Simulation summary

revPBE gives ordered LiTa$_{0.5}$Nb$_{0.5}$O$_3$ (space group R3, #146) (at p = 4 GPa) a hole mass (harmonic mean over directions) of 2.042 m_e.

PBE+U predicts that Na5MnO4 (space group Pmn21) has a formation energy of -1.7 eV per atom.

MACE-MPA-0 (machine-learned potential) gives ordered Sn$_{0.5}$Ge$_{0.5}$Si$_2$N$_4$ (space group Pm, #6) a formation energy of -0.7 eV per atom.

PBE predicts that CdMnO$_2$ (cadmium manganese oxide) (space group C2/m, #12) has a shortest distance from Cd to its first shell of neighbours of 2.397 Å and a longest distance from Cd to its first shell of neighbours of 2.408 Å.

MACE-MPA-0 (machine-learned potential) predicts that Ta2VC3 (space group Immm) has a volume of 11 Å³ per atom.

LDA predicts that Pb3C2Ge (space group P3m1) (remark: doubtful: it includes the strain energy of another functional's geometry) has a formation energy of 1.2 eV per atom.

rigid-ion Morse (force field) gives ordered Mg$_{0.875}$Zn$_{0.125}$O (space group P2/m, #10) (under +3.6% shear between [100] and [010]) an energy relative to the unstrained cell of 3.951 meV/atom and a shear stress of 3.715 GPa.

MACE-MPA-0+D3(BJ) (machine-learned potential) predicts that Li4TeSeO8 (space group Amm2) has a volume of 11 Å³ per atom.

Stillinger-Weber (force field) gives ordered Cd$_{0.5}$Zn$_{0.5}$S$_{0.5}$Se$_{0.5}$ (space group P3m1, #156) a volume of 24 Å³ per atom.

vdW-DF-cx predicts that antifluorite Mg2Sn (space group Fm-3m) has a volume of 26 Å³ per atom. When it is measured, the volume is 25.73 Å³/atom (diffraction).

r2SCAN predicts that AlB$_5$N$_3$P$_3$ (space group Amm2, #38) has a theoretical band gap of 0.0 eV.

PBE gives BAl$_5$N$_6$ (space group R32, #155) (remark: without LO-TO splitting) a highest zone-center phonon frequency of 978 cm⁻¹.

r2SCAN gives AlYSi$_2$O$_7$ (space group C2, #5) (lattice parameters set to YScSi$_2$O$_7$ values) a theoretical smallest direct gap of 4.792 eV.

PET-OMAD-S (machine-learned potential) gives Hg$_3$Cd$_3$S$_5$Se (space group P3m1, #156) a bulk modulus of 57 GPa.

r2SCAN+rVV10 predicts that In2AlAs3 (space group P3m1) has a theoretical band gap of 0.7 eV.

r2SCAN predicts that the Ti-Ta-Cu compound TiTaCu$_2$ (space group Fm-3m, #225) has a density of states within about 0.2 eV of the Fermi level of 1.112 states/eV per atom and a mean Fermi velocity of 2.147 10⁵ m/s.

r2SCAN+rVV10 predicts that MnSbS$_3$ (space group R-3, #148) has a theoretical smallest direct gap of 0.885 eV.

PBE0@PBE gives InGa2N3 (space group R3) a theoretical smallest direct gap of 2.381 eV.

SevenNet-0 (machine-learned potential) predicts that ordered TiTa$_{0.5}$Nb$_{0.5}$Se$_4$ (space group C2/m, #12) has a lowest optical phonon at the zone centre (negative if imaginary) of -39.78 cm⁻¹.

PBE+D3(BJ) gives LiInO$_2$ (lithium indium oxide) (space group P4/nmm, #129) (-1.5% biaxial strain parallel to (001)) (remark: doubtful) a mean electronic relative permittivity of 4.617.

PET-OMat-S (machine-learned potential) gives IrPtGe$_2$ (iridium platinum germanide) (space group Pmn2$_1$, #31) (+0.8% biaxial strain parallel to (001)) a volume of 16 Å³ per atom.

rev-vdW-DF2 gives Sn$_2$TiS$_5$Se (space group P3m1, #156) (under uniaxial strain of +1.5% in the [0001] direction) (remark: doubtful: the gap is so narrow that the bands may be crossed or inverted) a theoretical smallest direct gap of 0.243 eV.

PBEsol predicts that CuAu-ordered In$_{0.5}$Ga$_{0.5}$P (remark: without LO-TO splitting) has a highest zone-center phonon frequency of 337 cm⁻¹. As measured, In0.5Ga0.5P (alloy, F-43m) has a highest zone-centre phonon of 372 cm⁻¹ (infrared transmission).

LAK gives ordered CuIn$_{0.5}$Ga$_{0.5}$O$_2$ (space group C2/m, #12) (remark: doubtful) a hole mass (harmonic mean over directions) of 2.968 m_e.